orthorhombic YMoC<sub>2</sub> (space group Pnma, No. 62) / r²SCAN / energy of formation: -0.36 eV per atom
NiAs-type TiSb (space group P6<sub>3</sub>/mmc, No. 194) / rev-vdW-DF2 / density: 6.45 g/cm³ / energy above competing phases: 14 meV/atom / states at Fermi level: 0.95 per eV per atom
orthorhombic ZnBeO<sub>2</sub> (space group Pmc2<sub>1</sub>, No. 26) / AFQMC on cohesion (with the RPA's size correction) / cohesive energy by AFQMC: 4.923 eV per atom / share of the cohesive energy that comes from correlation: 31 %
Fe4Pt (space group I4/m) / r2SCAN+DMFT at 600 K with a fixed double counting, paramagnetic / paramagnet's gap by DMFT: 0.0 eV / largest instantaneous local moment along one axis by DMFT: 2.54 μB / paramagnet's largest lasting local moment along one axis by DMFT: 2.14 μB
tetragonal Ba<sub>3</sub>Sc<sub>2</sub>O<sub>6</sub> (space group I4/mmm, No. 139) / the RPA on the volume (on r2SCAN's orbitals) / volume by the RPA: 16.70 Å³ per atom
monoclinic ordered Na<sub>0.5</sub>Li<sub>0.5</sub>VO<sub>3</sub> (space group C2/c, No. 15) / the RPA on the volume (on PBEsol's orbitals) / volume by the RPA: 12.48 Å³ per atom [experiment: volume = 13.27 Å³/atom (diffraction)]
orthorhombic KSrPS<sub>4</sub> (space group Pnma, No. 62) / r2SCAN+rVV10 / shear modulus: 7 GPa / Young's modulus: 19 GPa
orthorhombic Mn<sub>12</sub>Fe<sub>17</sub> (space group Fmm2, No. 42) / r²SCAN / density: 7.23 g/cm³ / energy above competing phases: 168 meV/atom / cohesive energy: 3.90 eV/atom / states at Fermi level: 0.82 per eV per atom
chalcopyrite MgSiAs<sub>2</sub> (space group I-42d, No. 122) / r2SCAN+rVV10 / shear modulus: 32 GPa / Young's modulus: 82 GPa
YS2 (space group C2/m) / r²SCAN / energy of formation: -2.00 eV per atom
monoclinic Hg<sub>2</sub>VO<sub>4</sub> (space group P2<sub>1</sub>/c, No. 14) / r2SCAN+U / energy of formation: -1.42 eV per atom
rhombohedral TiNbC<sub>2</sub> (space group R-3m, No. 166) / derived from the RPA on the volume (on r2SCAN's orbitals) / density by the RPA: 6.43 g/cm³